compound	space group	case	method	result	expt.
cubic La3AlO	Pm-3m	-	r2SCAN+rVV10	density 6.04 g/cm³; energy above competing phases -34 meV/atom; cohesive energy 5.34 eV/atom; states at Fermi level 0.48 per eV per atom	-
tetragonal Ni2RhSb	P4/mmm	-	GGA-PBE	formation energy -0.18 eV/atom	-
ZrCl4	C2/m	-	derived from perturbation theory for the dielectric response (r2SCAN)	largest principal refractive index 1.90; largest principal Born charge of Zr 5.61 e	-
cubic AuAlSi	F-43m	-	r2SCAN+rVV10, for the best-conducting or the mean polarisation	energy of the lowest plasmon for the best-conducting or the mean polarisation 17.20 eV	-
SrZn2	Imma	-	r²SCAN	density 5.18 g/cm³; energy above competing phases -11 meV/atom; cohesive energy 1.83 eV/atom; states at Fermi level 0.52 per eV per atom	-
cubic HgIn2S4 (mercury indium sulfide)	Fd-3m	-	HSE	formation energy -0.59 eV/atom	-
Ru2Si	Pnma	-	r²SCAN	volume 13.0 Å³/atom	-
trigonal Li4ZnSi3	P3m1	-	r2SCAN+rVV10	magnetic moment 0.00 μB/atom	-
hexagonal NaSnP	P6_3mc	-	DD-r2SCANH with spin-orbit coupling	calculated band gap 1.28 eV	band gap 0.95 eV (powder, diffuse reflectance)
hexagonal Re2O5 (rhenium(V) oxide)	P6/mmm	-	r²SCAN	density 5.54 g/cm³; energy above competing phases 368 meV/atom; states at Fermi level 0.50 per eV per atom	Re2O5 (tetragonal): density 7 g/cm³
Y2MgCu2	P4/mbm	-	r²SCAN	volume 21.6 Å³/atom	volume 21.76 Å³/atom (diffraction)
defect chalcopyrite mercury gallium selenide	-	-	r²SCAN	electron effective mass 0.15 m_e	-
AlRh(BO3)2	R-3	temperature: 300, grain: 20	r²SCAN	lattice thermal conductivity in its best direction at 300 K by the Boltzmann equation in r2SCAN 47.57 W/(m K); mean lattice thermal conductivity with one isotope of each element at 300 K by the Boltzmann equation in r2SCAN 43.82 W/(m K); share of the heat-carrying phonons' scattering that is by four-phonon collisions at 300 K by the Boltzmann equation in r2SCAN 2 %; free path beyond which half of the heat is carried at 300 K by the Boltzmann equation in r2SCAN 112.2 nm	-
hexagonal Hg2Pt3O8	P6_3mc	temperature: 300	Boltzmann equation in PET-MAD, on a structure that the potential relaxed and DFT didn't	mean lattice thermal conductivity at 300 K by the Boltzmann equation in a learned potential 3.24 W/(m K); lattice thermal conductivity in its best direction at 300 K by the Boltzmann equation in a learned potential 4.44 W/(m K); lattice thermal conductivity in its worst direction at 300 K by the Boltzmann equation in a learned potential 0.83 W/(m K); ratio of the best direction's lattice thermal conductivity to the worst's at 300 K by the Boltzmann equation in a learned potential 5.34; mean lattice thermal conductivity with one isotope of each element at 300 K by the Boltzmann equation in a learned potential 3.32 W/(m K); mean width of the phonons, as a share of their frequency, at 300 K by the Boltzmann equation in a learned potential 2.8 %	-
tetragonal NbBe12	I4/mmm	-	r²SCAN	spin polarisation of the current, negative for the minority spin 0.0 %; lowest plasma frequency of any direction 4.21 eV; highest plasma frequency of any direction 5.55 eV; resistivity times mean free path 16.1 10⁻¹⁶ Ω m²; product of resistivity and mean free path along the best axis 11.3 10⁻¹⁶ Ω m²; resistivity times mean free path, along the worst axis 20.5 10⁻¹⁶ Ω m²	-
norsethite barium magnesium carbonate	R-3m	-	r²SCAN	volume 12.1 Å³/atom	volume 12.21 Å³/atom (diffraction)